DFT results

GdYN2 (gadolinium yttrium nitride) (space group No. 123)
functional: MACE-MPA-0 (machine-learned potential)
remark: without LO-TO splitting
highest-frequency Γ mode without LO–TO splitting: 419 cm^-1

GaP (gallium phosphide)
functional: HSE06
theoretical bandgap: 2.30 eV
observed: band gap = 2.27 eV (zincblende, 300 K, indirect)

Hf3Ge3N4O6 (space group No. 38)
functional: PBEsol
V/N: 12.5 Å³ per atom

NaLiCl2 (space group P4/mmm)
functional: PBEsol
modulus of rigidity (Hill average): 18.20 GPa
Hill-averaged Young's modulus: 45.33 GPa
largest normal-mode wavenumber at the simulation cell's Brillouin-zone center: 245.8 cm^-1
E_mix (ref. LiCl and NaCl, both Fm-3m): 39.99 meV atom⁻¹
VRH Poisson's ratio: 0.245
longitudinal sound speed in the polycrystalline material: 5.007 km s⁻¹

Cr2TiS4 (space group C2/m)
functional: PBEsol
cell parameter a: 12.56 Å
lattice parameter b: 3.375 Å
c lattice constant: 5.983 Å
density: 4.161 g/cm³
mean NN distance: 2.358 Å
conventional unit cell angle β: 118.1 deg

Si4GeC3 (space group No. 215)
functional: PBE
remark: doubtful
density of states N(E) averaged over approximately EF ± 0.4 eV: 0.116 states/eV per atom

MoWN2 (space group P-6m2), (11-20) surface, 8.5 Å film
functional: PET-MAD-S 1.6 (machine-learned potential)
surface energy σ: 2.05 J/m²

Ga3AsSb2 (010) surface (space group No. 44), slab thickness = 6.3 Å
functional: PBE
remark: doubtful: it includes the strain energy of another functional's geometry
surface energy σ: 0.48 J/m²

Hf3TaC2N2 (space group R-3m), Zr substituting for Hf (next to 6 N), 1 in 12
functional: PBE
cell parameter a: 3.222 Å
c lattice constant: 31.49 Å
average distance from the dopant site to its 6 nearest neighbors: 2.298 Å
volumetric strain based on volume per atom: 0.230 %

InAlS3 (indium aluminum sulfide) (space group No. 8), 2D slab, 3-layer
functional: HSE06
theoretical minimum direct band gap: 2.509 eV

ordered GaSe0.875S0.125 (space group No. 1), neutral hydrogen at an interstitial site, 32-atom supercell, referenced to the pure elements
functional: PET-MAD-S 1.6 (machine-learned potential)
remark: doubtful: it includes the strain energy of another functional's geometry
formation enthalpy: 1.19 eV

Ta2NbN3 (space group Amm2), (010) surface, 5.9 Å film
functional: PBE
density of states N(E) averaged over approximately EF ± 0.2 eV: 0.561 states/eV per atom

L11 CuPt (10-10) surface (space group No. 166), slab thickness = 4.7 Å
functional: PBE
surface energy σ: 1.74 J/m²

GaAl2P3 (gallium aluminum phosphide) (space group No. 156), (11-20) surface plane, slab thickness = 5.8 Å
functional: r2SCAN
IP: 5.77 eV

ordered In0.4Ga0.2Al0.4N (space group No. 160), neutral antisite aluminum on the indium sublattice (site 1 of 2), 30-atom supercell, referenced to the pure elements
functional: PBE
remark: doubtful: it includes the strain energy of another functional's geometry
formation enthalpy: -3.58 eV

Ge2ScBiSb2Te8 (space group No. 160)
functional: PBE
remark: doubtful: it includes the strain energy of another functional's geometry
E_mix (ref. GeBiSbTe4 and GeScSbTe4, both R3m): 4.669 meV atom⁻¹

hcp Ir (10-10) surface (space group No. 194), slab thickness = 9.4 Å
functional: PET-OMat-S (machine-learned potential)
surface energy σ: 2.18 J/m²

PbK2PCl (100) surface (space group No. 65), slab thickness = 6.5 Å
functional: SCAN
remark: doubtful: it includes the strain energy of another functional's geometry
surface energy σ: 0.07 J/m²

CoNi3Si8 (cobalt nickel silicide) (space group No. 69), neutral silicon vacancy, 24-atom supercell
functional: PBE
density of states N(E) averaged over approximately EF ± 0.4 eV: 0.266 states/eV per atom

VNb2CN2 (110) surface (space group No. 139), slab thickness = 8.6 Å
functional: PET-OMat-S (machine-learned potential)
surface energy σ: 1.06 J/m²

FeCoPt2 intermetallic (space group No. 47), (110) surface plane, slab thickness = 6.5 Å
functional: BLYP
remark: doubtful: it includes the strain energy of another functional's geometry
surface energy σ: 1.28 J/m²

Y3Na3Se2S4 (space group No. 2)
functional: PBEsol
longitudinal sound speed in the polycrystalline material: 4.775 km s⁻¹
transverse acoustic velocity vT in polycrystalline form: 2.819 km s⁻¹
elastic Debye temperature θD: 326.8 K

Nb4C5 (niobium carbide) (space group No. 87)
functional: PET-OMat-S (machine-learned potential)
V/N: 12.3 Å³ per atom

AlBN2 (space group No. 115), substitutional lead on the aluminum site, 1-in-8 replacement
functional: LAK
cell spin magnetic moment: 1 Bohr magnetons
maximum local spin moment: 0.161 Bohr magnetons

IrCoSi2 (iridium cobalt silicide) (space group No. 4), (001) surface plane, slab thickness = 4.6 Å
functional: MACE-MPA-0 (machine-learned potential)
surface energy σ: 1.56 J/m²

TaNbO5 (tantalum niobium oxide) (space group No. 8), (010) surface plane, slab thickness = 3.9 Å
functional: r2SCAN
IP: 7.06 eV

Mg2Sr4P3Cl3 (space group No. 12)
functional: PBEsol
average nearest-neighbor distance around Sr (CN = 9): 3.293 Å

chalcopyrite AlCuSe2 (110) surface, slab thickness = 6.0 Å
functional: RPBE
remark: doubtful: it includes the strain energy of another functional's geometry
surface energy σ: 0.25 J/m²

Na3BS3 (space group No. 15)
functional: r2SCAN+D3(BJ)
V/N: 19.7 Å³ per atom
observed: volume = 20.90 Å³/atom (diffraction)

IrCuAl2 intermetallic (space group No. 47), neutral iridium vacancy, -3% biaxial strain in the (100) plane, 32-atom supercell
functional: PBE
avg. 1NN radial relaxation around the defect (+ outward, − inward): -0.055 Å
displacement d_max of the most displaced host atom: 0.106 Å

rock-salt LiCl (110) surface (space group No. 225), slab thickness = 5.4 Å
functional: PBEsol
electron affinity χ: 1.68 eV

Sn2HfSiO8 (space group No. 5)
functional: PBE
density: 3.579 g/cm³
mean NN distance: 1.817 Å
cell parameter a: 7.966 Å
lattice parameter b: 8.245 Å
c lattice constant: 8.081 Å
conventional unit cell angle β: 90.35 deg